Compound; Space group; Case; Functional; Remark; Result; expt.
Ba2N2Cl; C2/c; -; SG4; doubtful: it includes the strain energy of another functional's geometry; formation enthalpy -1.26 eV per atom; -
GaB2N2P; I-4m2, No. 119; (110) plane strained biaxially by -0.5%; SevenNet-0 (machine-learned potential); doubtful: it relaxed to a cell whose proportions differ from the given one's by over 8%; "energy difference ΔE with respect to the unstrained lattice 0.331 meV/atom; mean in-plane stress σ∥ (positive = tensile) -1.095 GPa"; -
Zn2C; P6_3/mmc, No. 194; -; r2SCAN; -; "volumetric mass density 5.672 g/cm³; mean NN distance 2.123 Å; lattice constant a 3.374 Å; c lattice constant 8.478 Å; average Zn-site bond length (3 nearest neighbors) 2.123 Å"; -
NbTaWMo; Pmmm, No. 47; -; LDA; -; "density of states N(E) averaged over approximately EF ± 0.2 eV 0.642 states/eV per atom; average band velocity magnitude at EF 7.272 10⁵ m/s"; -
CaHf2Pt3; P4/mmm, No. 123; -; PBEsol; -; bulk modulus 120 GPa; -
yttrium niobate; I4_1/amd, No. 141; -; B1WC; -; calculated Eg 5.54 eV; YNbO4 (C2/c): optical gap = 4.4 eV (at an unstated temperature, from Tauc plots of transmittance, on a single crystal)
LaTaN2Te; P4mm; -; SCAN+rVV10; -; cell volume per atom 20.5 A^3/atom; -
Bi4As2TeSe3; Cm, No. 8; -; MS2; doubtful: the gap is so narrow that the bands may be crossed or inverted; calculated minimum vertical band gap 0.190 eV; -
ordered Mg0.75Cd0.25S; Cmmm, No. 65; -; PBEsol; -; formation enthalpy -1.24 eV per atom; -
Fe3Ga; Immm; +2% uniaxial strain along [010], other dimensions held; TM; -; "density of states N(E) averaged over approximately EF ± 0.2 eV 0.531 states/eV per atom; average band velocity magnitude at EF 4.051 10⁵ m/s; spin polarization ratio near the Fermi energy -21.45 %; maximum site-projected spin moment 2.444 μB"; unstrained Fe3Ga (Fm-3m): ordered moment = 1.7 μB (for Fe)
Hf2Ti2Al3; P6/mmm, No. 191; -; HSE06; without LO-TO splitting; highest optical phonon frequency at Γ 468 cm⁻¹; -
SnGeSeTe; P4mm, No. 99; P = 3 GPa; HSE06; doubtful: the cells may differ in a second way, such as a distortion that only some of them made, so their differences needn't come from the stated change; cell volume per atom 26.5 A^3/atom; -
defect chalcopyrite CdAl2Te4; I-4; -; GLLB-SC; -; CBM effective mass 0.32 mₑ; -
BaSr2Pb3Se6; C2/m, No. 12; -; HSE06; -; cell volume per atom 31.2 A^3/atom; -
rubidium hydride; P6_3/mmc, No. 194; -; SevenNet-l3i5 (machine-learned potential); -; cell volume per atom 27.1 A^3/atom; RbH (Fm-3m): volume = 27.50 Å³/atom (diffraction)
Ac4N2TeSeI2; Cm, No. 8; -; r2SCAN; -; "harmonic mean of the directional hole effective masses 1.760 mₑ; max. Γ phonon freq. (computed cell) 460.6 cm⁻¹; mixing enthalpy with respect to C2/m Ac2NSeI and C2/m Ac2NTeI 10.78 meV/atom"; -